Simulation summary

Calculations on Cu2ZnSnS3Se in P1, #1 (+3.6% axial strain in the [010] direction) with PBE0 yield a calculated smallest direct gap of 1.821 eV.
Calculations on K2FeSe2O6 in R-3m, #166 with PBE+U yield a largest spin moment on one atom of 3.760 μB.
With DFT (PBEsol), we obtain for Sc2LuAlO6 in P-6m2, #187 (+1.5% axial strain in the [0001] direction) a calculated band gap of 3.42 eV.
Calculations on zircon GdVO4 (ε_biax = +2% in the (110) plane) with DFT (PBE) yield a largest spin moment on one atom of 6.779 μB, an energy relative to the unstrained cell of 5.273 meV/atom and a mean in-plane stress, positive in tension of 3.048 GPa.
With GFN1-xTB (tight binding), we obtain for Bi5SbSe2Te7 in P3m1, #156 (ε_biax = +0.5% in the (0001) plane) a volume of 29.1 Å³/atom.
Calculations on BaSrTi2O6 in Amm2, #38 with HSE06 hybrid DFT yield a calculated smallest direct gap of 3.740 eV. Measurements on BaSrTi2O6 (alloy, Pm-3m) find a smallest direct gap of 3.96 eV (film, optical transmittance).
Calculations on fluorite ZrO2 (under 12 GPa) with DFT (PBEsol) (remark: without LO-TO splitting) yield a top optical phonon of 609 cm-1. In experiments on ZrO2 (monoclinic, P21/c) at ambient pressure, the highest zone-centre phonon is 757 cm⁻¹ (highest Raman-active mode, Raman spectroscopy).
With EAM (force field), we obtain for CoAl in P213, #198 (+2.4% shear, axes [110] and [001]) an energy relative to the unstrained cell of 1.511 meV/atom and a shear stress of 1.833 GPa.
Calculations on CdZnSSe in P3m1, #156 (-1.2% axial strain in the [0001] direction) with PET-MAD-S 1.6 (machine-learned potential) yield a volume of 23.9 Å³/atom.
Calculations on a sheet of FeSe (-2% uniaxial strain along a shortest lattice vector) with DFT-LDA (remark: doubtful) yield a work function of 4.55 eV.
With DFT (PBEsol), we obtain for ZrSiC2 in P3m1 (P3m1 order with 38% unlike pairs) an energy of formation of -0.01 eV/atom.
Calculations on O3-NaCoO2 in R-3m, #166 with GW (G0W0 from PBE) yield a calculated smallest direct gap of 2.000 eV.